Task: estimate the rev-vdW-DF2 result for indium trifluoride [No. 167].
Answer: calculated band gap Eg 4.09 eV
Experiment gives it a band gap of 8.2 eV.

Task: estimate the HSE06 hybrid DFT result for YAB (YAl3(BO3)4) [R32].
Answer: calculated band gap Eg 7.39 eV
In experiments on YAl3(BO3)4 (R32), the optical gap is 7.29 eV (vacuum-ultraviolet transmission cutoff).